PET-OMat-S (machine-learned potential) predicts that K₂In₂IClBr₂ (P4mm) has an energy of formation of -1.25 eV per atom. SevenNet-l3i5 (machine-learned potential) gives a free-standing 2D crystal of Hf₂S₂SeTe (biaxial strain ε∥ = -2.4%) an energy relative to the unstrained cell of 10.73 meV/atom and a mean in-plane stress, positive in tension of -1.830 N/m. rev-vdW-DF2 gives Ge4SSe3 (Pm) a mean electron mass of 0.24 electron masses. PBEsol gives Cu₂NiIn (F4̄3m) (pressure: 10 GPa) a density of states within about 0.2 eV of the Fermi level of 0.388 states/eV per atom and a mean Fermi velocity of 8.677 10⁵ m/s. PBEsol gives NdVO3 (Pm-3m) an energy of formation of -2.99 eV per atom. PBE gives Sr₂ZrSnO₆ (C2/m) ((001) in-plane biaxial strain of +0.75%) a volume of 14.1 Å³ per atom. GFN1-xTB (tight binding) predicts that wurtzite aluminum arsenide (remark: without LO-TO splitting) has a top optical phonon of 343 cm⁻¹. Experiment gives AlAs (zinc blende, F-43m) a highest zone-centre phonon of 363 cm⁻¹ (Raman). r2SCAN predicts that Ag₂CuIn (P3m1) ([112̄0]–[0001] shear strain: +6.75%) has a calculated band gap of 0.00 eV. r2SCAN gives TaW (P4/mmm) a volume of 17.1 Å³ per atom. r2SCAN+rVV10 predicts that Ni₂In₃ (P3̄m1) ((0001) in-plane biaxial strain of +2%) has a density of states within about 0.2 eV of the Fermi level of 0.358 states/eV per atom. PBEsol predicts that ZrSn₂SiO₈ (C2/m) has a calculated band gap of 2.05 eV. SCAN gives LiAg3 (I4/mmm) (+0.5% biaxial strain in the (001) plane) a calculated band gap of 0.00 eV. PBE predicts that In₂PAs (P4̄m2) (remark: doubtful) has a shear modulus (Hill average) of 25.18 GPa, a Young's modulus (Hill average) of 65.33 GPa, an elastic constant C11 of 91.59 GPa, an elastic constant C12 of 28.00 GPa, an elastic constant C13 of 41.78 GPa and an elastic constant C33 of 76.42 GPa. MACE-MPA-0 (machine-learned potential) predicts that Fe2O3 (R-3c) (+1.5% biaxial strain in the (10-10) plane) has a volume of 11.1 Å³ per atom. In experiments on unstrained Fe2O3 (C2/c), the volume is 10.07 Å³/atom (293 K, diffraction). PBE predicts that SnZnTe2 (R-3m) has a lattice constant a of 4.294 Å, a lattice constant c of 21.11 Å, a density of 6.492 g/cm³ and a mean distance to the nearest neighbour of 2.989 Å. LDA predicts that In₂Ga₂Sb₃F₃ (R3) has a volume of 21.2 Å³ per atom. PBE+U predicts that Gd₃EuB₂₄ (P4/mmm) has a lattice constant a of 4.124 Å and a lattice constant c of 16.51 Å. PW91 gives SiGe (P6₃/mmc) a density of states within about 0.2 eV of the Fermi level of 0.376 states/eV per atom, a mean Fermi velocity of 11.13 10⁵ m/s, a shear modulus (Hill average) of 25.93 GPa, a Young's modulus (Hill average) of 69.33 GPa, an energy relative to the I-4m2 structure of 346.5 meV/atom and a Poisson's ratio (Hill average) of 0.337. PBEsol gives Pt₂Ni₂GeSi (Cm) a density of states within about 0.4 eV of the Fermi level of 0.339 states/eV per atom. PET-MAD-S 1.6+D3(BJ) (machine-learned potential) predicts that CdHg₂S₃ (Cm) ((100) in-plane biaxial strain of -2%) has a volume of 25.0 Å³ per atom. vdW-DF-cx predicts that Li₂PbSn (P4/mmm) (+3% [110] uniaxial strain) has a uniaxial stress, positive in tension of 1.114 GPa. PBEsol predicts that Hg₂SSe (Cm) ((001) in-plane biaxial strain of +1.2%) has a volume of 27.5 Å³ per atom. MACE-MPA-0 (machine-learned potential) gives Al₃P₂As (P3m1) ((0001) in-plane biaxial strain of -2.4%) an energy relative to the unstrained cell of 14.79 meV/atom and a mean in-plane stress, positive in tension of -4.695 GPa. MACE-MPA-0 (machine-learned potential) predicts that Li₂TaSbO₆ (R3) has a lowest optical phonon at the zone centre (negative if imaginary) of 152.5 cm⁻¹. PBE+D3(BJ) gives Ga2NP (P-6m2) a density of 4.426 g/cm³, a mean distance to the nearest neighbour of 2.110 Å, a lattice constant a of 3.655 Å, a lattice constant c of 5.981 Å and a mean distance from the Ga site to its 3 nearest neighbours of 2.110 Å. SevenNet-0 (machine-learned potential) predicts that WTi2VO8 (Pmmm) (remark: doubtful: it relaxed to a cell whose proportions differ from the given one's by over 8%) has a lowest optical phonon at the zone centre (negative if imaginary) of -208.2 cm⁻¹. PET-OMAD-S (machine-learned potential) gives Al5Ga3 (C2/m) (remark: doubtful) a lowest optical phonon at the zone centre (negative if imaginary) of 65.23 cm⁻¹. PBE+D3(BJ) gives WMoS₃Se (P3m1) ((0001) in-plane biaxial strain of -1%) a calculated smallest direct gap of 1.760 eV. r2SCAN+D3(BJ) predicts that SnW₂MoS₈ (P3m1) (-3% [112̄0] uniaxial strain) has a lattice constant a of 3.266 Å, a lattice constant c of 24.68 Å, a density of 6.231 g/cm³, a mean distance to the nearest neighbour of 2.430 Å, a shortest distance from W to its first shell of neighbours of 2.410 Å and a longest distance from W to its first shell of neighbours of 2.440 Å. PBE predicts that CsTiCl3 (P63/mmc) (remark: doubtful: the k-mesh, or the interpolation on it, may be too coarse) has a largest spin moment on one atom of 0.895 μB. PBE gives VFeP (Pnma) an energy of formation of -0.83 eV per atom. PBEsol gives Ba4P2FCl (C2/m) (+1% biaxial strain in the (010) plane, other dimensions held) an energy relative to the unstrained cell of 1.104 meV/atom and a mean in-plane stress, positive in tension of 0.627 GPa.